{"formula": "BiTl₂IBr₄", "sg": "Pnma, No. 62", "xc": "r²SCAN+rVV10", "mean atomic volume [Å³/atom]": 32.9}
{"formula": "IrB", "sg": "P6₃/mmc, No. 194", "xc": "r2SCAN", "mean atomic volume [Å³/atom]": 10.4}
{"formula": "LiSiBO₄", "sg": "I4̄, No. 82", "xc": "r2SCAN", "mean atomic volume [Å³/atom]": 9.4, "measured": "volume 9.29 Å³/atom (diffraction)"}
{"formula": "Cd₄SrGe₃", "sg": "P4/mmm, No. 123", "xc": "r2SCAN", "mean atomic volume [Å³/atom]": 23.7}
{"formula": "RbBrF6", "sg": "R-3", "xc": "r2SCAN", "mean atomic volume [Å³/atom]": 15.9}
{"formula": "CaSnSiO5", "sg": "C2/c", "xc": "r²SCAN+rVV10", "mean atomic volume [Å³/atom]": 12.1, "measured": "volume 12.16 Å³/atom (diffraction)"}
{"formula": "PbTeO3", "sg": "P21/m", "xc": "PBE", "mean atomic volume [Å³/atom]": 19.0, "measured": "PbTeO3 (C2/c): volume 17.79 Å³/atom (diffraction)"}
{"formula": "BaRb₃HTe₂", "sg": "I4mm, No. 107", "xc": "r2SCAN", "mean atomic volume [Å³/atom]": 38.0}
{"formula": "ZnF₂", "sg": "C2/m, No. 12", "xc": "r2SCAN", "mean atomic volume [Å³/atom]": 12.0, "measured": "ZnF2 (P42/mnm): volume 11.56 Å³/atom (diffraction)"}
{"formula": "NbO₂Cl", "sg": "P2₁/m, No. 11", "xc": "r²SCAN+rVV10", "mean atomic volume [Å³/atom]": 18.2}
{"formula": "SnInPS", "sg": "P3m1, No. 156", "xc": "r²SCAN+rVV10", "mean atomic volume [Å³/atom]": 27.3}
{"formula": "Pd₂Ba₃", "sg": "R3̄m, No. 166", "xc": "r2SCAN", "mean atomic volume [Å³/atom]": 41.7}
{"formula": "AuKTe", "sg": "Cmcm, No. 63", "xc": "r²SCAN+rVV10", "mean atomic volume [Å³/atom]": 33.7, "measured": "AuKTe (P63/mmc): volume 30.36 Å³/atom (diffraction)"}
{"formula": "Li₅Ti₂N₇", "sg": "R3̄m, No. 166", "xc": "r²SCAN+D4", "mean atomic volume [Å³/atom]": 9.4}
{"formula": "K2RhC2", "sg": "P-3m1", "xc": "r²SCAN+rVV10", "mean atomic volume [Å³/atom]": 23.9}
{"formula": "SrLiGe₂", "sg": "Pnma, No. 62", "xc": "r²SCAN+rVV10", "mean atomic volume [Å³/atom]": 22.7}
{"formula": "MoP₃", "sg": "P2₁/m, No. 11", "xc": "r2SCAN", "mean atomic volume [Å³/atom]": 16.5}
{"formula": "Sn₅Nb₃Sr", "sg": "P6/mmm, No. 191", "xc": "r2SCAN", "mean atomic volume [Å³/atom]": 24.9}
{"formula": "TiNa₂F₆", "sg": "P321, No. 150", "xc": "r2SCAN", "mean atomic volume [Å³/atom]": 13.7, "measured": "TiNa2F6 (P-3m1): volume 13.93 Å³/atom (diffraction)"}
{"formula": "Cs2Cu3Se3", "sg": "Cm", "xc": "PBEsol", "mean atomic volume [Å³/atom]": 25.5}
{"formula": "MgTa₂B₄O₁₂", "sg": "P1̄, No. 2", "xc": "r2SCAN", "mean atomic volume [Å³/atom]": 10.4}
{"formula": "Ag2SrSiSe4", "sg": "I222", "xc": "r2SCAN", "mean atomic volume [Å³/atom]": 25.2}
{"formula": "CsNaZrF6", "sg": "F-43m", "xc": "r2SCAN", "mean atomic volume [Å³/atom]": 18.8}
{"formula": "SrLaRh4", "sg": "F-43m", "xc": "r2SCAN", "mean atomic volume [Å³/atom]": 18.8}